{"compound": "tetragonal ZnBeGe2As4", "space_group": "No. 121", "method": "Boltzmann equation in the hybrid HSE06", "share of the lattice thermal conductivity that is tunnelling between modes in HSE06 at 300 K [%]": 0.00, "mean width of the phonons, as a share of their frequency, in HSE06 at 300 K [%]": 0.4}
{"compound": "monoclinic ZnCd2Mg4Li14Si7Te28", "space_group": "No. 8", "method": "r2SCAN", "bulk modulus [GPa]": 28}
{"compound": "hexagonal Y2S3 (yttrium(III) sulfide)", "space_group": "No. 176", "method": "r2SCAN", "bulk modulus [GPa]": 44}
{"compound": "tetragonal FeTaO4 (iron(III) tantalate)", "space_group": "No. 109", "method": "r²SCAN+U", "density [g/cm³]": 7.47, "energy above competing phases [meV/atom]": 19}
{"compound": "orthorhombic SnHfO4", "space_group": "No. 31", "method": "Boltzmann equation in r²SCAN", "share of the lattice thermal conductivity that is tunnelling between modes at 300 K by the Boltzmann equation in r2SCAN [%]": 1.62, "ratio of the best direction's lattice thermal conductivity to the worst's at 300 K by the Boltzmann equation in r2SCAN": 1.98, "lattice thermal conductivity in its worst direction at 300 K by the Boltzmann equation in r2SCAN [W/(m K)]": 16.38, "mean width of the phonons, as a share of their frequency, at 300 K by the Boltzmann equation in r2SCAN [%]": 1.07, "mean lattice thermal conductivity at 300 K by the Boltzmann equation in r2SCAN [W/(m K)]": 22.32, "mean lattice thermal conductivity in r2SCAN at 300 K in grains of 20 nm [W/(m K)]": 6.9}
{"compound": "tetragonal NpNa4O5", "space_group": "No. 87", "method": "r²SCAN+U", "shear modulus [GPa]": 40, "Young's modulus [GPa]": 96}
{"compound": "monoclinic BaGeAs2", "space_group": "No. 15", "method": "HSE06+D3", "density [g/cm³]": 5.77, "energy above competing phases [meV/atom]": 98}
{"compound": "TaW2ReS8", "space_group": "Pmmn", "system": "temperature: 300", "method": "r²SCAN+rVV10", "lattice thermal conductivity along c at 300 K by the Boltzmann equation in r2SCAN [W/(m K)]": 109.35, "rise in the lattice thermal conductivity in r2SCAN with dispersion forces at 300 K with one isotope of each element [%]": 12.6}
{"compound": "SbAsTe3", "space_group": "Pnma", "method": "r²SCAN+rVV10", "shear modulus [GPa]": 14, "Young's modulus [GPa]": 36}
{"compound": "3R-RhCuO2", "method": "HSE06", "calculated least direct gap [eV]": 3.01, "calculated band gap with spin-orbit coupling [eV]": 2.27, "experiment": "optical gap 1.9 eV (roughly, at an unstated temperature, by diffuse reflectance, on a powder)"}
{"compound": "tetragonal Al2BeGd2CaSi2O12", "space_group": "No. 142", "method": "r2SCAN", "formation energy [eV/atom]": -3.30}
{"compound": "tetragonal Tc2Ge", "space_group": "No. 139", "method": "r2SCAN", "density [g/cm³]": 10.68, "cohesive energy [eV/atom]": 5.58, "states at Fermi level [per eV per atom]": 0.503}